r2SCAN run on HgMg3Se3Te (P3m1), +1.2% biaxial strain in the (11-20) plane (remark: without LO-TO splitting) finished: maximum zone-center phonon frequency (no LO-TO splitting) = 291 cm-1
r2SCAN run on 2H delafossite CuAlO2 (remark: without LO-TO splitting) finished: maximum zone-center phonon frequency (no LO-TO splitting) = 862 cm-1 [expt.: CuAlO2 (rhombohedral delafossite, R-3m): highest zone-centre phonon 767.2 cm⁻¹ (Raman spectroscopy)]
PBEsol run on Li2BaSrAs2 (lithium barium strontium arsenide) (P-3m1) (remark: without LO-TO splitting) finished: maximum zone-center phonon frequency (no LO-TO splitting) = 368 cm-1
HSE06 run on PbSi3CGe3 (Amm2) (remark: without LO-TO splitting) finished: maximum zone-center phonon frequency (no LO-TO splitting) = 638 cm-1
r2SCAN+rVV10 run on SnMoS4 (tin molybdenum sulfide) (Cm), under biaxial strain of +4.5% in the (100) plane, other dimensions fixed (remark: without LO-TO splitting) finished: maximum zone-center phonon frequency (no LO-TO splitting) = 368 cm-1
PBEsol run on intermetallic Sc3Pd2Ni (P4/mmm) (remark: without LO-TO splitting) finished: maximum zone-center phonon frequency (no LO-TO splitting) = 248 cm-1
PBEsol run on Sr2CrNbO6 (C2/m), at 4 GPa (remark: not the ground state; without LO-TO splitting) finished: maximum zone-center phonon frequency (no LO-TO splitting) = 825 cm-1
PBEsol run on intermetallic SrMgAg2 (R-3m) (remark: without LO-TO splitting) finished: maximum zone-center phonon frequency (no LO-TO splitting) = 253 cm-1
PBEsol run on Ba3Sc3Ge2SbO14 (P321) (remark: without LO-TO splitting) finished: maximum zone-center phonon frequency (no LO-TO splitting) = 790 cm-1
HSE06 run on Ga4AlP4Sb (Imm2) (remark: without LO-TO splitting) finished: maximum zone-center phonon frequency (no LO-TO splitting) = 438 cm-1
PET-MAD-S 1.6 (machine-learned potential) run on CaWS4 (calcium tungsten sulfide) (I4_1/a) (remark: without LO-TO splitting) finished: maximum zone-center phonon frequency (no LO-TO splitting) = 471 cm-1
PBEsol run on layered perovskite Sr2VO4 (remark: without LO-TO splitting) finished: maximum zone-center phonon frequency (no LO-TO splitting) = 577 cm-1 [expt.: highest zone-centre phonon 605 cm⁻¹ (polycrystal, 280 K, Lorentz fit to infrared reflectivity)]